First-principles data

AuPdTe$_{4}$ (space group P2/m, No. 10)
functional: r²SCAN+rVV10
width of the energy window where the principal components of Re ε differ in sign: 0.00 eV
chroma C*: 3
CIELAB lightness: 87
a*: 0.00
b*: 3
lowest plasma energy E$_{p}$ over electric-field directions: 4.43 eV

Be$_{2}$Os (space group P6$_{3}$/mmc, No. 194)
functional: r²SCAN
highest Γ-point phonon frequency without LO–TO splitting: 781 1/cm
min. optical phonon freq.: 109 1/cm
root mean square phonon frequency ω$_{rms}$: 446 1/cm

BiI3 (space group C2/m)
functional: r²SCAN+D4
DOS effective mass of electrons m$_{de}$: 1.15 m₀
minimum energy separation to the next conduction band for states near the CBM: 0.07 eV
minimum directional electron effective mass: 0.23 m₀
largest principal value of the conduction-band effective mass tensor: 2.44 m₀
energy separation to the next conduction band at the CBM: 0.31 eV
valence-band DOS effective mass: 3.36 m₀

Tl2Sb (space group P-62m)
functional: anisotropic Eliashberg theory in r²SCAN
superconducting transition temperature from anisotropic Eliashberg theory with the r2SCAN functional: 3.0 K

BiOS$_{2}$Sb (space group P4/nmm, No. 129)
functional: HSE06
theoretical band gap: 0.48 eV

3R-calcium disilicide (space group R-3m, No. 166)
functional: r²SCAN+rVV10, for the best-conducting or the mean polarisation
interband onset energy (interband ε₂ = 1, best-conducting or average polarisation): 0.76 eV
energy of the lowest-lying plasmon mode for the most conducting or the mean polarization: 0.66 eV

Ga$_{2}$S$_{2}$Te (space group I4$_{1}$md, No. 109)
functional: r²SCAN+rVV10
magnetization M: 0.00 μB/atom

AlCOSc (space group P-3m1, No. 164)
functional: r²SCAN
magnetization M: 0.00 μB/atom

zinc carbodiimide (space group I-4m2, No. 119), temperature: 300, carriers: electrons, doping: 19
functional: AMSET in r²SCAN
AMSET-calculated electron mobility μ$_{e}$ at 300 K: 20 cm² V⁻¹ s⁻¹
AMSET-predicted Seebeck coefficient α at 300 K for 10¹⁹ cm⁻³ electron doping: -235 uV/K
maximum n-type power factor at 300 K (AMSET): 3.5 μW/(cm K²)

Na2TiNiH6 (space group P4mm)
functional: r²SCAN+rVV10
theoretical density: 3.07 g/cm^3
energy relative to the most stable decomposition products: 64 meV per atom
cohesive energy of the solid: 2.90 eV atom⁻¹
DOS at E$_{F}$: 0.13 per eV per atom

I$_{5}$La (space group P2$_{1}$2$_{1}$2, No. 18)
functional: r²SCAN+rVV10
conduction-band effective mass: 1.16 m₀

Ba2CaTi3O9 (space group Cmm2)
functional: r²SCAN
volume per atom: 12.6 Å³ per atom

silver bismuth sulphide (space group R-3m, No. 166)
functional: HSE06
theoretical min. direct gap: 1.83 eV

NaMgAs (space group P63mc)
functional: HSE06
theoretical band gap: 1.40 eV

lithium fluoride (space group P6$_{3}$/mmc, No. 194)
functional: r²SCAN
theoretical density: 2.60 g/cm^3
cohesive energy of the solid: 4.29 eV atom⁻¹
measured: LiF (Fm-3m): cohesive energy = 4.35 eV per atom (single crystal); LiF (rock salt, Fm-3m): density = 2.639 g/cm³ (X-ray)

IrNaS$_{2}$ (space group Fd-3m, No. 227)
functional: r²SCAN+rVV10
theoretical density: 6.74 g/cm^3
energy relative to the most stable decomposition products: 19 meV per atom
cohesive energy of the solid: 4.56 eV atom⁻¹

Fr2YAcS4 (space group R-3m)
functional: HSE06
theoretical min. direct gap: 3.53 eV

Pd$_{8}$Pt$_{11}$Zn$_{5}$ (space group P4/mmm, No. 123)
functional: r²SCAN
width of the energy window where the principal components of Re ε differ in sign: 0.00 eV
chroma C*: 5
CIELAB lightness: 85
a*: 2
b*: 4
lowest plasma energy E$_{p}$ over electric-field directions: 2.14 eV

AcCs$_{2}$S$_{4}$Y (space group R-3m, No. 166)
functional: r²SCAN
theoretical band gap: 2.74 eV

RaAcPtAu3 (space group P3m1)
functional: r²SCAN
volume per atom: 27.8 Å³ per atom

Cl$_{4}$SrTl$_{2}$ (space group Amm2, No. 38)
functional: r²SCAN+rVV10
magnetization M: 0.00 μB/atom

BeCMg (space group P4/nmm, No. 129)
functional: r²SCAN, of the electrons alone
refractive index n: 2.809
birefringence δ: 0.116

Ac$_{2}$F$_{4}$S$_{2}$Sr (space group I4/mmm, No. 139)
functional: the Bethe-Salpeter equation (on r²SCAN's bands)
E$_{b}$^BSE (lowest singlet exciton): 0.415 eV
singlet–triplet exchange splitting of the lowest exciton: 55.8 meV

O$_{5}$TeW (space group P2$_{1}$, No. 4), wavelength: 1064
functional: crystal optics for second-harmonic generation (r²SCAN's bands, shifted to HSE06's gap)
birefringent walk-off at the best phase-matching orientation for a 1064 nm pump: 5.8 °
refractive-index anisotropy at 1064 nm: 0.212
shortest wavelength generated by phase-matched frequency doubling: 363 nm

Ba$_{2}$Sn (space group Pnma, No. 62)
functional: r²SCAN+rVV10
theoretical density: 5.04 g/cm^3
energy relative to the most stable decomposition products: -65 meV per atom
cohesive energy of the solid: 3.43 eV atom⁻¹

BiNa$_{2}$Tl (space group Fm-3m, No. 225)
functional: r²SCAN+rVV10
formation energy from the elements: -0.38 eV atom⁻¹

antimony selenide iodide (space group C2/m, No. 12)
functional: r²SCAN+rVV10
volume per atom: 34.0 Å³ per atom
measured: SbSeI (Pnma): volume = 31.15 Å³/atom (diffraction)

GeHgSe$_{4}$Zn (space group I-4, No. 82)
functional: r²SCAN+rVV10
volume per atom: 25.9 Å³ per atom

Al$_{2}$LiRu (space group Fm-3m, No. 225)
functional: PBE
magnetization M: 0.00 μB/atom

Bi$_{4}$KLi$_{2}$Na$_{2}$ (space group P4/mmm, No. 123)
functional: r²SCAN+rVV10
magnetization M: 0.00 μB/atom

BiPd$_{2}$Tb (space group Fm-3m, No. 225)
functional: r²SCAN
remark: 4f levels left out
theoretical band gap: 0.00 eV

potassium fluoborate (space group I-42m, No. 121)
functional: HSE06, on the structure from r²SCAN+rVV10
HSE06 electronic dielectric constant: 1.71